r2SCAN meta-GGA run on Sr2ReO5 in C2/m finished: mass that the first step takes up as CO2 = 4.0 %
r2SCAN+rVV10 run on NaOsTeO6 in P2/c finished: largest atomic moment = 1.12 μB, magnetisation = 0.00 T, lead of parallel spins over the best other order = -134 meV per magnetic atom
r2SCAN meta-GGA run on Cs2NiSb2 in Imma finished: net moment = 0.00 μB/atom
r2SCAN+U run on Ba2NiOsO6 in Fm-3m finished: density = 7.88 g/cm³, energy above competing phases = -28 meV/atom, states at Fermi level = 0.60 per eV per atom
HSE06 hybrid DFT run on cesium thallium fluoride (CsTl4F5) in R-3m finished: theoretical least direct gap = 3.64 eV, density = 7.34 g/cm³
DFT (PBE) run on full-Heusler Mn2VAl finished: largest atomic moment = 1.39 μB, magnetisation = 0.47 T, size of the spin polarisation at Fermi level = 97 %; vs experimental value: ordered moment 1.5 μB (L21, for Mn, 298 K, neutron powder diffraction), saturation moment per atom 0.475 μB (4.2 K, magnetisation)
r2SCAN meta-GGA run on Co2(AsO4)Cl in P21/m finished: theoretical band gap = 1.49 eV
r2SCAN+U run on rubidium copper manganese fluoride (Rb2CuMnF6) in I4/mmm finished: largest atomic moment = 4.20 μB, magnetisation = 0.47 T
r2SCAN meta-GGA run on rubidium potassium sulfide (RbKS) in P-43m finished: net moment = 0.00 μB/atom
r2SCAN+rVV10 run on cesium cobalt manganese fluoride (Cs2CoMnF6) in Fm-3m finished: splitting of the conduction edge between the spins = 2.02 eV
G0W0@r2SCAN run on CsK2Ho(PO4)2 in P-3m1 (remark: 4f levels left out) finished: theoretical excess of the least direct gap over the band gap by G0W0, before the exciton = 0.16 eV
r2SCAN meta-GGA run on strontium copper chromium sulfide (SrCuCrS3) in Cmcm finished: largest atomic moment = 2.90 μB, magnetisation = 0.31 T, lead of parallel spins over the best other order = 2 meV per magnetic atom
r2SCAN+rVV10 run on stannite-type Cu2CdGeTe4 finished: net moment = 0.00 μB/atom
r2SCAN meta-GGA run on gold beryllium nitride (AuBe2N) in P-3m1 finished: energy of formation = -0.67 eV/atom
DFT (PBE) run on monoclinic TaNi3 finished: density = 11.97 g/cm³, energy above competing phases = 2 meV/atom, cohesive energy = 5.97 eV/atom, states at Fermi level = 0.49 per eV per atom
r2SCAN meta-GGA run on potassium lanthanum tantalum oxide (KLaTa2O7) in Amm2 finished: shear modulus = 41 GPa, Young's modulus = 105 GPa
r2SCAN+rVV10 run on Sb2S3 in P21/m finished: theoretical least direct gap = 1.27 eV; vs experimental value: Sb2S3 (Pnma): smallest direct gap 1.72 eV (single crystal, optical absorption)
HSE06 hybrid DFT run on Mn5P2Te2 in P-3m1 finished: theoretical band gap = 1.09 eV
PBE+D3 run on P2O2F4 in P21 finished: volume = 16.4 Å³/atom
DFT (PBE) run on TlBa2TaO6 in Fm-3m finished: energy of formation = -2.40 eV/atom
HSEsol run on yttrium silver telluride (YAgTe2) in R-3m finished: energy of formation = -1.05 eV/atom
r2SCAN meta-GGA run on rubidium gold chloride (RbAuCl4) in C2/c finished: net moment = 0.00 μB/atom
DFT (PBE) run on praseodymium osmium boride (PrOs4B4) in P42/nmc finished: volume = 12.3 Å³/atom
r2SCAN meta-GGA run on M-fergusonite DyTaO4 (remark: 4f levels left out) finished: theoretical band gap = 4.63 eV
r2SCAN+U run on Cr2VO7 in P1, element: Li finished: mean voltage of filling it with Li = 3.84 V, capacity on filling it with Li = 98 mAh/g
r2SCAN+rVV10 run on thallium platinum sulfide (Tl2Pt3S4) in Immm finished: net moment = 0.00 μB/atom
DFT (PBE) run on Ru2IrSb3S3 in Pc finished: volume = 19.2 Å³/atom
r2SCAN meta-GGA run on Rb4VP2H2 in I4/mmm (remark: the magnetic order is undecided) finished: net moment = 0.11 μB/atom
HSE06 hybrid DFT run on PbSb2O6-type SrSb2O6 finished: volume = 14.5 Å³/atom; vs experimental value: volume 14.35 Å³/atom (294 K, diffraction)
r2SCAN+U+V run on CrF2 in P21/c, element: Cr finished: mean U by linear response in r2SCAN = 5.83 eV, mean V to the ligands by linear response in r2SCAN = 1.39 eV
r2SCAN+rVV10 run on iron vanadium sulfide (Fe3VS4) in Cc finished: density = 4.84 g/cm³, energy above competing phases = 40 meV/atom, cohesive energy = 4.70 eV/atom
HSE06 hybrid DFT run on lutetium vanadium oxide (LuVO3) in Pnma finished: energy of formation = -3.24 eV/atom